First-principles data

Compound	Symmetry	System	Theory	Remark	Result	experiment
Sb6S2Se2Te5	C2/m	-	HSE06+D3(BJ)	-	calculated band gap 0.55 eV	-
trigonal PtSnZr2Se8	P3m1	+1% biaxial strain in the (0001) plane	DFT-LDA	doubtful: the gap is so narrow that the bands may be crossed or inverted	calculated band gap 0.04 eV	-
tetragonal TlZr2	I4/mmm	-	HSE	-	density of states within about 0.2 eV of the Fermi energy 0.512 states/eV per atom; Fermi-surface average of v_F 4.632 10⁵ m/s; second-order elastic constant C11 89.35 GPa; second-order elastic constant C12 152.1 GPa; second-order elastic constant C13 91.38 GPa; second-order elastic constant C33 116.3 GPa	-
PtIr2Cu3	P-6m2	+2.25% biaxial strain in the (0001) plane, other dimensions held	optB88-vdW	-	density of states within about 0.2 eV of the Fermi energy 1.200 states/eV per atom; E_strain 22.91 meV per atom; mean in-plane stress (negative in compression) 11.02 GPa	-
tetragonal Ir2RhNb	P4/mmm	-	r²SCAN	-	heat of formation -0.65 eV atom⁻¹	-
rhombohedral Pt3PdNi2Sb6	R-3	-	r²SCAN	-	mass density 10.86 g/cm3; mean distance to the closest neighbouring atom 2.671 Å; unit-cell edge length a 7.104 Å; c-axis length 16.16 Å; mean separation ⟨d⟩ between nickel and its 8 closest neighbors 2.673 Å; mean separation ⟨d⟩ between palladium and its 8 closest neighbors 2.741 Å	-
cubic W	Pm-3n	-2.4% biaxial strain in the (110) plane	GFN1-xTB (tight binding)	-	atomic volume 17.3 Å3/atom	unstrained W (Pm-3n): volume = 16.42 Å³/atom (diffraction)
Cs2SbOF5	I4mm	-	GGA-PBEsol	-	atomic volume 21.6 Å3/atom	-